DFT results

MoNiAl10 [R-3, rhombohedral], Li at the Ni position, 1 in 4 | r2SCAN+rVV10 | D(E) averaged from about 0.4 eV below to about 0.4 eV above EF: 0.453 states/eV per atom
MnFeGe [Pmmn, orthorhombic], Co at the Fe position, 1 in 8 | PBEsol | D(E) averaged from about 0.4 eV below to about 0.4 eV above EF: 0.665 states/eV per atom | spin polarization near the Fermi level: -36.93 % | total spin moment per cell: 37.05 μB | maximum atom-resolved spin moment: 2.704 μB
HfZr3CN3 [P4mm, tetragonal] | HSE06 | D(E) averaged from about 0.4 eV below to about 0.4 eV above EF: 0.248 states/eV per atom
Mg3Pt2PdGa3 [P31m, trigonal] | r2SCAN | D(E) averaged from about 0.4 eV below to about 0.4 eV above EF: 0.310 states/eV per atom
Ca2AuGa [Fm-3m], Al substituting for Ga, 1 in 8 | HSE06 | D(E) averaged from about 0.4 eV below to about 0.4 eV above EF: 0.484 states/eV per atom
Pt3Cu2Al3 [P4mm], Cd substituting for Cu (next to 8 Al and 4 Pt), 1 in 8 | r2SCAN+rVV10 | D(E) averaged from about 0.4 eV below to about 0.4 eV above EF: 0.352 states/eV per atom
Mg4Sc5Au [P4/mmm, tetragonal], neutral vacant Mg site (8-fold site), 40-atom cell | HSE06 | D(E) averaged from about 0.4 eV below to about 0.4 eV above EF: 0.725 states/eV per atom
Fe2Pt3Cu [P4/mmm, tetragonal] | GAM | D(E) averaged from about 0.4 eV below to about 0.4 eV above EF: 0.667 states/eV per atom | spin polarization near the Fermi level: -48.46 % | maximum atom-resolved spin moment: 3.128 μB
NbRu3Co2Al4 [P4mm], neutral Ru vacancy (next to 8 Al, 1 Co and 5 Ru), 40-atom cell | r2SCAN+rVV10 | D(E) averaged from about 0.4 eV below to about 0.4 eV above EF: 0.511 states/eV per atom
CoSn2 [I4/mcm, tetragonal] | vdW-DF3-opt1 | D(E) averaged from about 0.4 eV below to about 0.4 eV above EF: 0.558 states/eV per atom
Ge3Si5C6 [Cm, monoclinic] | LDA | D(E) averaged from about 0.4 eV below to about 0.4 eV above EF: 0.115 states/eV per atom
TaPd [P4/nmm, tetragonal] | HISS | D(E) averaged from about 0.4 eV below to about 0.4 eV above EF: 0.359 states/eV per atom
Ti5VIr6 [Immm, orthorhombic] | vdW-DF-cx | D(E) averaged from about 0.4 eV below to about 0.4 eV above EF: 0.675 states/eV per atom
Ti6ZnBi [P-6m2, hexagonal], neutral vacant Ti site (site 1 of 2), 24-atom cell | HSE06 | D(E) averaged from about 0.4 eV below to about 0.4 eV above EF: 0.685 states/eV per atom
Mg2La3Au3Sn [Amm2, orthorhombic] | r2SCAN | D(E) averaged from about 0.4 eV below to about 0.4 eV above EF: 0.602 states/eV per atom
AlB2 [P6/mmm], Ir substituting for Al, 1 in 24 | r2SCAN | D(E) averaged from about 0.4 eV below to about 0.4 eV above EF: 0.133 states/eV per atom
Co2AgCu [P3m1, trigonal] | PBEsol | D(E) averaged from about 0.4 eV below to about 0.4 eV above EF: 0.775 states/eV per atom | spin polarization near the Fermi level: -53.52 % | maximum atom-resolved spin moment: 1.713 μB
Mn4Cr3Ru [Pmmm, orthorhombic] | PBEsol (remark: doubtful) | D(E) averaged from about 0.4 eV below to about 0.4 eV above EF: 1.322 states/eV per atom | spin polarization near the Fermi level: 9.32 % | highest Gamma-point phonon wavenumber of the calculated cell: 309.8 cm-1 | maximum atom-resolved spin moment: 2.036 μB
MnAl [Pm-3m] | PBEsol | D(E) averaged from about 0.4 eV below to about 0.4 eV above EF: 0.984 states/eV per atom | spin polarization near the Fermi level: -76.20 % | maximum atom-resolved spin moment: 1.853 μB; vs lab value: MnAl (τ, P4/mmm): ordered moment = 1.94 μB (for Mn)
La3SnO3 [P-1], As substituting for O (site 3 of 3), 1 in 12 | r2SCAN | D(E) averaged from about 0.4 eV below to about 0.4 eV above EF: 0.192 states/eV per atom
Mg2RuIn [P6_3/mmc, hexagonal] | MS-B86bl | D(E) averaged from about 0.4 eV below to about 0.4 eV above EF: 0.529 states/eV per atom
cubic perovskite SrRuO3 | WC | D(E) averaged from about 0.4 eV below to about 0.4 eV above EF: 0.604 states/eV per atom | spin polarization near the Fermi level: 3.39 % | maximum atom-resolved spin moment: 1.008 μB; vs lab value: SrRuO3 (Pnma): ordered moment = 1.4 μB (for Ru, neutron powder diffraction)
Ba2CuO3 [Immm, orthorhombic], Sn at the Cu position, 1 in 5 | HSE06 | D(E) averaged from about 0.4 eV below to about 0.4 eV above EF: 0.041 states/eV per atom
Hf3ZrSe6Te2 [P2/m, monoclinic], neutral Hf antisite on the Te site, 24-atom cell | r2SCAN+D3(BJ) | D(E) averaged from about 0.4 eV below to about 0.4 eV above EF: 0.390 states/eV per atom